Calculated properties

HSE06 gives Zr4VWN6 (C2/m, no. 12) (remark: not the ground state) a volume per atom of 11.2 A^3/atom. SevenNet-l3i5 (machine-learned potential) predicts that Ca2Au2PSb (P3m1) has a volume per atom of 23.7 A^3/atom. MACE-MPA-0 (machine-learned potential) gives BaSr3Sn4O12 (P4/mmm, no. 123) a volume per atom of 14.1 A^3/atom. r²SCAN gives YAg3P (P4mm, no. 99) a volume per atom of 19.7 A^3/atom. r²SCAN gives GdGaAl3 (Fmm2, no. 42) a volume per atom of 19.5 A^3/atom. PET-MAD-S 1.6 (machine-learned potential) predicts that In2AlGaSe6 (P1, no. 1) has a volume per atom of 27.5 A^3/atom. PET-OMat-S (machine-learned potential) gives Zn2CdHgS3Se (Amm2, no. 38) (+0.75% isotropic strain within the (100) plane) a volume per atom of 24.3 A^3/atom. BLYP predicts that Cu4TiTe2S2 (Fmm2, no. 42) has a volume per atom of 22.8 A^3/atom. r²SCAN predicts that Zn4Se3S (P-43m, no. 215) has a volume per atom of 21.9 A^3/atom. r²SCAN gives Ga2CO (R-3m, no. 166) a volume per atom of 11.0 A^3/atom. r²SCAN+SOC gives Ti8Hg (I4/mmm, no. 139) a volume per atom of 17.5 A^3/atom. LDA predicts that calcite CaCO3 (R-3c) has a volume per atom of 11.6 A^3/atom. Experiment gives it a volume of 12.29 Å³/atom (298 K, diffraction). PBEsol predicts that SiGe3 (R3m, no. 160) has a volume per atom of 22.0 A^3/atom. LDA gives α-BaZrP2O8 a volume per atom of 14.4 A^3/atom. PET-OMAD-S (machine-learned potential) predicts that In3Al3P2Sb4 (P3m1, no. 156) has a volume per atom of 28.6 A^3/atom. r²SCAN gives BaSrCa2Si2 (Pmn21) a volume per atom of 31.7 A^3/atom.